Within PBE, monoclinic ordered Mg0.6Zn0.4O(100) surface (C2/m, monoclinic) (17.3 Å film) is found to have an electron affinity (EA) of 3.97 eV.

A (110) slab of Na2HgO2 (about 7 Å thick, with Ca for the outermost Hg) was studied in PBE+D3(BJ), where its electron affinity (EA) equals 1.68 eV.

The (001) facet of galena (PbS) (Fm-3m, cubic) (14.7 Å film) was studied in PBEsol, where its electron affinity (EA) equals 3.65 eV. Measurements on PbS (Fm-3m) find an electron affinity of 4.6 eV (300 K).

Within AM05, orthorhombic Pb2SnSe2Te(010) surface (Imm2, orthorhombic) (12.4 Å film) is found to have an electron affinity (EA) of 3.47 eV.

The (010) surface of InGa2AlP4 (Cm) (3.9 Å film) was studied in PBEsol, where its electron affinity (EA) equals 3.84 eV.

The (110) surface of chalcopyrite ZnSnAs2 (I-42d) (10.3 Å film) was studied in PBEsol, where its electron affinity (EA) equals 4.61 eV.

Within PBE+D3(BJ), a two-dimensional crystal of 3R-GaSe (4 layers) (remark: doubtful) is found to have an electron affinity (EA) of 4.11 eV. Experimentally, GaSe (phase not stated) has an electron affinity of 3.35 eV.

A two-dimensional crystal of rhombohedral GeBiSbTe4 (R3m, rhombohedral) (2 layers) was studied in HSE06 (remark: doubtful), where its electron affinity (EA) equals 4.12 eV.

ε-In2S3(0001) surface (8.8 Å film) was studied in RPBE, where its electron affinity (EA) equals 4.87 eV.

The (010) surface of InGa2Al2As5 (Cm) (6.2 Å film) was studied in LDA, where its electron affinity (EA) equals 4.92 eV.

Within revPBE, monoclinic Al2GeSiO7(010) surface (Cm, monoclinic) (11.8 Å film) is found to have an electron affinity (EA) of 3.90 eV.

Within LAK, a (101) film of TiO2 (about 10 Å thick) is found to have an electron affinity (EA) of 4.52 eV.

Within PBEsol, monoclinic Si5C3Ge2(100) surface (C2, monoclinic) (11.4 Å film) is found to have an electron affinity (EA) of 4.29 eV.

Within PBEsol, a (11-20) slab of GeTe (about 10 Å thick, with Sn for the outermost Ge) is found to have an electron affinity (EA) of 4.11 eV.

The (010) surface of thenardite (Na2SO4) (Fddd) (4.9 Å film) was studied in rSCAN, where its electron affinity (EA) equals 1.53 eV.

A two-dimensional crystal of monoclinic ordered GaSe0.5S0.5 (Cm, monoclinic) (4 layers) was studied in PBE+D3 (remark: doubtful), where its electron affinity (EA) equals 3.78 eV.

Within HSE06@PBE, a two-dimensional crystal of α-GeSe (Pnma, orthorhombic) (1 layer) is found to have an electron affinity (EA) of 3.18 eV. Measurements on GeSe (Pnma) find an electron affinity of 4.27 eV (ionisation energy less the band gap).

orthorhombic SnO2(010) surface (Pbca, orthorhombic) (4.8 Å film) was studied in HSE03, where its electron affinity (EA) equals 5.56 eV. Experiment gives SnO2 (P42/mnm) an electron affinity of 4.8 eV.

Within LDA, the (110) surface of chalcopyrite CuGaSe2 (I-42d) (8.0 Å film) is found to have an electron affinity (EA) of 4.41 eV. Measurements on CuGaSe2 (I-42d) find an electron affinity of 4 eV.

TlInS2-III(11-20) surface (3.8 Å film) was studied in PBEsol, where its electron affinity (EA) equals 3.73 eV.

Within LDA, trigonal InAl2Sb3(11-20) surface (P3m1, trigonal) (4.4 Å film) is found to have an electron affinity (EA) of 3.94 eV.

orthorhombic SnGeSi(100) surface (Imm2, orthorhombic) (8.3 Å film, hydrogen-capped) was studied in PBE+D3, where its electron affinity (EA) equals 3.59 eV.

rhombohedral NaBiTe2(11-20) surface (R-3m, rhombohedral) (4.5 Å film) was studied in PBE, where its electron affinity (EA) equals 3.28 eV.

tetragonal ordered Mg0.2Zn0.8O(110) surface (I4/mmm, tetragonal) (4.3 Å film) was studied in r2SCAN, where its electron affinity (EA) equals 3.48 eV. When Mg0.2Zn0.8O (P63mc) is measured, the electron affinity is 3.7 eV (film, UPS and UV-vis Tauc gap).